Simulation summary

monoclinic Sc₂Ni₃Ge₂ (Cm)
functional: DFT-PBEsol
volume: 14 Å³ per atom

orthorhombic TiMo₆ (Fmmm)
functional: MACE-MPA-0 (machine-learned potential)
volume: 16 Å³ per atom

Ti4MnCo5 (P4/mmm)
functional: SevenNet-0 (machine-learned potential)
volume: 13 Å³ per atom

U2SbN2 (I4/mmm)
functional: SOGGA
volume: 17 Å³ per atom
observed: volume = 18.70 Å³/atom (diffraction)

orthorhombic Pd₄Sn (Fdd2)
functional: MACE-MPA-0 (machine-learned potential)
volume: 17 Å³ per atom

YPt2Pd3 (R-3m)
functional: DFT-r2SCAN
volume: 16 Å³ per atom

TaNb2Mo7W (Cm)
functional: DFT-PBEsol
volume: 16 Å³ per atom

monoclinic Sn₂HgSeTe₂ (C2)
functional: DFT-PBEsol
volume: 28 Å³ per atom

monoclinic HfZrSeTe₃ (Cm)
functional: rVV10
volume: 30 Å³ per atom

orthorhombic La₂SeS₃ (Imm2)
functional: MACE-MPA-0+D3(BJ) (machine-learned potential)
volume: 26 Å³ per atom

tetragonal Zr₅MnSb₂ (I4/mcm)
functional: DFT-PBEsol
volume: 21 Å³ per atom

triclinic HfNb₃In₂ (P1)
functional: DFT-r2SCAN
volume: 20 Å³ per atom

tetragonal Fe₄Co₃Pd (I4₁/amd)
functional: DFT-r2SCAN
volume: 12 Å³ per atom

monoclinic Sn₂GeSe₄ (C2/m)
functional: HISS+SOC
volume: 26 Å³ per atom

monoclinic Sc₆As₄TeS (C2/m)
functional: DFT-r2SCAN
volume: 21 Å³ per atom

CdLaPd2 (R-3m)
functional: MACE-MPA-0 (machine-learned potential)
volume: 23 Å³ per atom

tetragonal NbCo₃Al₂ (P4/mmm)
functional: MACE-MPA-0 (machine-learned potential)
volume: 13 Å³ per atom

cubic PtSe (Fm3̄m)
functional: BEEF-vdW
volume: 19 Å³ per atom

tetragonal Ta₂RuNiSn₂ (I4̄2d)
functional: DFT-r2SCAN
volume: 19 Å³ per atom

hexagonal Na₃Ca₃Sb₂Bi (P6̄2m)
functional: DFT-PBEsol
volume: 29 Å³ per atom

Ba3Sc2Bi4 (C2/m)
functional: PET-MAD-S 1.6 (machine-learned potential)
volume: 40 Å³ per atom

monoclinic PdCo₂AuIn₆ (Pm)
functional: DFT-PBEsol
volume: 19 Å³ per atom

orthorhombic Ti₄N (Cmmm)
functional: r²SCAN+rVV10+SOC
volume: 14 Å³ per atom

monoclinic Ta₁₁TiSn₂Pb₂ (C2)
functional: DFT-PBEsol
volume: 18 Å³ per atom

trigonal MgCd₂Se₃ (P3̄m1)
functional: DFT-HSE06
volume: 22 Å³ per atom

orthorhombic TaNbWSi₆ (Fmm2)
functional: DFT-r2SCAN
volume: 14 Å³ per atom

orthorhombic CdZnSe₂ (Pmn2₁)
functional: DFT-PBEsol
volume: 25 Å³ per atom

orthorhombic BaMg₅Ga₂ (Immm)
functional: PET-MAD-S 1.6 (machine-learned potential)
volume: 25 Å³ per atom

tetragonal MgGa₈ (I4/mmm)
functional: DFT-HSE06
volume: 18 Å³ per atom

PtRh4Ni3 (Pmm2)
functional: DFT-PBEsol
volume: 13 Å³ per atom

tetragonal MgHoSn (I4/mmm)
functional: DFT-PBEsol
volume: 25 Å³ per atom

monoclinic Pb₄STe₃ (C2/m)
functional: DFT-PBEsol
volume: 31 Å³ per atom